Simulation summary

| Formula | Symmetry | System | expt. | Method | Average volume per atom [Å³/atom] |
|---|---|---|---|---|---|
| Hg2Zn3CdS5Se | Cm | +1.2% equibiaxial strain in (001) | - | Stillinger-Weber (force field) | 23.0 |
| cubic perovskite TaCsO3 | - | - | - | r²SCAN | 13.9 |
| ordered Cs0.5K0.5Br | R-3m | pressurized to 3 GPa | - | GGA-PBEsol | 34.8 |
| HfTi3CN3 | Pm-3m | - | - | GGA-PBEsol | 10.0 |
| HgCd2Se3 | Cc | - | - | revPBE0 | 29.7 |
| antifluorite K2S | - | under uniaxial strain of +1% in the [111] direction | unstrained K2S (Fm-3m): volume 33.65 Å³/atom (diffraction) | PET-OMAD-S (machine-learned potential) | 33.0 |
| MgAgNaSiTe4 | I-4 | - | - | r²SCAN | 32.9 |
| AlCuTa | P4/nmm | - | - | r²SCAN+SOC | 15.3 |
| TiGeO4 | I-4m2 | - | - | r²SCAN | 11.0 |
| Bi2Sr3Se6 | R-3m | under uniaxial strain of -1.5% in the [1-100] direction | - | r²SCAN+D3(BJ)-ATM | 29.7 |
| SrInZn2Ga | Imm2 | - | - | PET-OMAD-S (machine-learned potential) | 21.2 |
| CaMgSb | I4/mmm | - | - | PBEsol+D3 | 25.4 |
| β-cristobalite AlPO4 | F-43m | - | AlPO4 (P3221): volume 12.88 Å³/atom (298 K, diffraction) | HSE06 | 17.4 |
| AlNb3C | Pm-3m | - | - | N12 | 15.4 |
| ScAgS2 | P3m1 | - | - | r²SCAN | 20.9 |
| LaAg5Ba2Se5S | Cm | -1% equibiaxial strain in (010) | - | PET-OMat-S (machine-learned potential) | 26.4 |
| TaMo5 | Cmmm | +2% biaxial strain in the (001) plane | - | r²SCAN | 16.3 |
| TlMgO6I | P312 | - | - | HSE06 | 12.0 |
| B2 AlSc | Pm-3m | - | - | LDA | 18.1 |
| ZnPtNb | P-6m2 | - | - | GAM | 15.8 |
| PbSn3Mg2As4 | Pm | - | - | MACE-MPA-0 (machine-learned potential) | 25.3 |
| MgAuCa2 | P4/mmm | - | - | HSE06 | 26.9 |
| Ag2La2O5 | C2/m | - | - | HSE12s | 15.1 |
| NbCuSe2 | P63mc | - | - | HSE06 | 18.7 |